r2SCAN run on Cs3HSe2O8 [C2/m, No. 12] finished: V/N = 19.5 Å³ per atom; vs measured: Cs3HSe2O8 (P21/m): volume = 18.91 Å³/atom (diffraction)
r2SCAN run on barium calcium vanadium oxide (BaCa6V4O17) [R-3m, No. 166] finished: modulus of the calcium nuclear quadrupole coupling e²Qq/h = 3.14 MHz, Ca NQR frequency ν_NQR (highest line) = 0.670 MHz
r2SCAN+rVV10 shifted to the HSE06 gap run on lithium silver yttrium bromide (LiAg2YBr6) [R-3, No. 148] finished: refractive index perpendicular to the c axis at 589 nm = 2.03, refractive index at 589 nm for light polarized along c = 2.00
r2SCAN with spin–orbit coupling run on C4H8N12O6 [P21/c, No. 14] finished: valence-band spin splitting = 0.00 meV, valence-band spin-splitting strength αv = 0.00 eV Å, conduction-band spin splitting = 0.00 meV, conduction band spin splitting parameter αc = 0.00 eV Å
r2SCAN+rVV10 run on YGeCl5 [C2/c] finished: avg. Bader charge (Y) = 2.19 e, avg. Bader charge (Ge) = 1.20 e, avg. Bader charge (Cl) = -0.68 e
r2SCAN run on Ba2Zn4Sn3Bi intermetallic [P-4m2, No. 115] finished: imaginary dielectric function ε2 (interband only) at 3 eV = 16, imaginary dielectric function ε2 (interband only) at 5 eV = 5.9
r2SCAN run on HfZrPtCu intermetallic [Amm2, No. 38] finished: reflectance at 450 nm = 43 %, reflectance at 550 nm = 53 %, reflectance at 633 nm = 57 %, reflectance at 650 nm = 58 %
r2SCAN run on Sr2Pd3InGe4 [P-4m2] finished: V/N = 20.7 Å³ per atom
r2SCAN+rVV10 run on cesium mercury indium bromide (CsHg2InBr8) [P-1, No. 2] finished: V/N = 32.6 Å³ per atom
r2SCAN run on TaNiRuPt intermetallic [Pmmm, No. 47] finished: total magnetic moment per atom = 0.17 μB/atom
r2SCAN+rVV10 run on K2AgPSe4 [Fddd, No. 70] finished: hole eff. mass (a direction) = 0.69 m₀, hole effective mass along [010] = 2.0 m₀, mh* (∥ c) = 3.0 m₀
r2SCAN run on Ti3Rh2Pt intermetallic [Cmmm, No. 65] finished: single-crystal elastic constant C11 = 271 GPa, single-crystal elastic constant C12 = 179 GPa, single-crystal elastic constant C13 = 160 GPa, single-crystal elastic constant C22 = 271 GPa, single-crystal elastic constant C23 = 160 GPa, single-crystal elastic constant C33 = 313 GPa